Calculated properties

At the GGA-PBE level, TaVN2 (P3m1) shows a volume of 12.0 Å³/atom.

At the GGA-PBEsol level, orthorhombic Al<sub>8</sub>As<sub>7</sub>P (Pmm2) shows a volume of 22.6 Å³/atom.

According to Stillinger-Weber (force field), ordered ZnTe0.25S0.25Se0.5 (P3m1) has a volume of 23.7 Å³/atom.

According to GGA-PBEsol, La2Au4CdGe (R-3m) has a volume of 22.1 Å³/atom.

According to LDA, orthorhombic In<sub>2</sub>GaPAs<sub>2</sub> (Imm2) has a volume of 25.0 Å³/atom.

At the PBE+D3(BJ) level, monoclinic Al<sub>4</sub>PAsSb<sub>2</sub> (Cm) ((100) biaxial strain, ε = +2%) shows a volume of 25.8 Å³/atom.

According to rev-vdW-DF2, Nb2CuAl (Pmmm) (+2% biaxial strain in the (001) plane) has a volume of 16.3 Å³/atom.

At the PET-OMAD-S (machine-learned potential) level, Cs2AuInCl6 (P4/mmm) shows a volume of 28.4 Å³/atom.

At the SevenNet-l3i5 (machine-learned potential) level, tetragonal Cs<sub>3</sub>BrI<sub>2</sub> (I4/mmm) ((001) biaxial strain, ε = -0.75%) shows a volume of 56.7 Å³/atom.

According to GGA-PBE, rhombohedral Cd<sub>2</sub>BiCl (R3m) (remark: doubtful) has a volume of 36.6 Å³/atom.

According to rev-vdW-DF2, diamond-cubic Ge has a volume of 24.2 Å³/atom. Experimentally, it has a volume of 22.63 Å³/atom (diffraction).

At the RPBE level, ZrTiSi2 (Pmmm) shows a volume of 16.8 Å³/atom.

At the PET-OMat-S (machine-learned potential) level, Ba2SmCu3O7 (Pmmm) (-1% biaxial strain in the (001) plane) shows a volume of 13.8 Å³/atom. Experimentally, unstrained Ba2SmCu3O7 (Pmmm) has a volume of 13.57 Å³/atom (diffraction).

According to Stillinger-Weber (force field), monoclinic Cd<sub>2</sub>SSe (Cm) (ordered Cm structure with 50% unlike-atom pairs) has a volume of 26.2 Å³/atom.

At the GGA-PBEsol level, Al5BN6 (R3) shows a volume of 9.6 Å³/atom.

According to PET-OMat-S (machine-learned potential), CrB-type CaSi has a volume of 23.8 Å³/atom. When it is measured, the volume is 24.22 Å³/atom (diffraction).

At the GGA-PBEsol level, rhombohedral CoAgCu<sub>4</sub> (R-3m) shows a volume of 14.6 Å³/atom.

At the optB88-vdW level, BaSnCSe (R3m) (at 2 GPa) shows a volume of 30.1 Å³/atom.

According to GGA-PBEsol, orthorhombic Pb<sub>2</sub>ZrSnO<sub>6</sub> (Amm2) ((100) biaxial strain, ε = -2%) has a volume of 13.8 Å³/atom.

At the SevenNet-0+D3(BJ) (machine-learned potential) level, spinel CdIn2O4 (Fd-3m) shows a volume of 14.2 Å³/atom. Measurements on it find a volume of 13.75 Å³/atom (diffraction).

According to GFN1-xTB (tight binding), rock salt GeC (Fm-3m) has a volume of 10.6 Å³/atom.

At the PET-MAD-S 1.6 (machine-learned potential) level, cubic Ba<sub>2</sub>ZrTiO<sub>6</sub> (Fm-3m) (+1% uniaxial deformation along [001]) shows a volume of 13.8 Å³/atom.

At the GGA-PBE level, orthorhombic RbLuSeTe (Pmm2) shows a volume of 44.8 Å³/atom.

At the r²SCAN level, monoclinic Zr<sub>2</sub>Ta<sub>2</sub>WRe (C2/m) shows a volume of 19.0 Å³/atom.

At the GGA-PBEsol level, monoclinic ScGaAl<sub>2</sub>N<sub>4</sub> (Pm) shows a volume of 11.6 Å³/atom.

At the r²SCAN level, MgSnGe2Sb4 (Cm) (+1.5% uniaxial strain along [010]) shows a volume of 26.8 Å³/atom.

According to MACE-MPA-0 (machine-learned potential), tetragonal TiIrCo<sub>2</sub> (P4/mmm) ((110) biaxial strain, ε = +1%) has a volume of 12.9 Å³/atom.

According to SevenNet-l3i5 (machine-learned potential), tetragonal Sr<sub>2</sub>GaNbO<sub>6</sub> (P4/mmm) has a volume of 13.0 Å³/atom.

At the GGA-PBE level, SiSn (P3m1) (-2% biaxial strain in the (11-20) plane) shows a volume of 27.3 Å³/atom.

At the revPBE level, rhombohedral BiNiO<sub>3</sub> (R3c) ((0001) biaxial strain, ε = -0.8%) shows a volume of 11.8 Å³/atom.

At the GFN1-xTB (tight binding) level, SnGe3 (R3m) (+2% uniaxial strain along [0001]) shows a volume of 26.4 Å³/atom.

According to MACE-MPA-0 (machine-learned potential), monoclinic CoPt<sub>7</sub>Ni<sub>6</sub> (C2/m) (+1% uniaxial deformation along [001]) has a volume of 13.5 Å³/atom.